DFT results

[hybrid DFT (HSE06)] HfGeF8 [Cccm, orthorhombic]: theoretical band gap = 8.45 eV
[DFT (r2SCAN)] VCoNi2 [I4/mmm], no spin: atomic volume = 10.8 A^3/atom
[DFT (r2SCAN)] VCrRh6 [P6_3/mmc, hexagonal]: atomic volume = 13.5 A^3/atom
[r2SCAN+rVV10] MgPdI4 [Cm, monoclinic]: atomic volume = 37.0 A^3/atom
[r2SCAN+rVV10] NaSrCl3 [R-3, rhombohedral]: ρ = 2.55 g/cm³, energy relative to competing phases = 66 meV/atom, atomization energy per atom = 3.95 eV atom⁻¹
[DFT (r2SCAN)] LiMn2O3(OH)3 [Cm, monoclinic]: atomic volume = 8.2 A^3/atom
[DFT (r2SCAN)] Sr3Sc2P4 [C2/c, monoclinic]: formation enthalpy = -1.41 eV atom⁻¹
[DFT (r2SCAN)] hexagonal plutonium sesquioxide: atomic volume = 14.9 A^3/atom; vs expt.: volume 15.21 Å³/atom (diffraction)
[DFT (PBE)] LaPdAsO [P4/nmm, tetragonal]: theoretical band gap = 0.00 eV
[hybrid DFT (HSE06)] LuMn5Te8 [P3m1]: theoretical Eg (direct) = 0.96 eV
[DFT (PBEsol)] CuPt3AuS4 [P21]: magnetic moment per atom = 0.00 μB per atom
[DFT (r2SCAN)] BaNi2Ge2O8 [P-1, triclinic], element: Li: mean binding energy of lithium atoms occupying interstitial voids = 3.44 eV atom⁻¹, average Li intercalation voltage = 3.44 V, volume expansion upon Li insertion = -0.5 %, energy of the Li-filled structure relative to competing phases = 27 meV/atom, average Li insertion potential = 3.44 V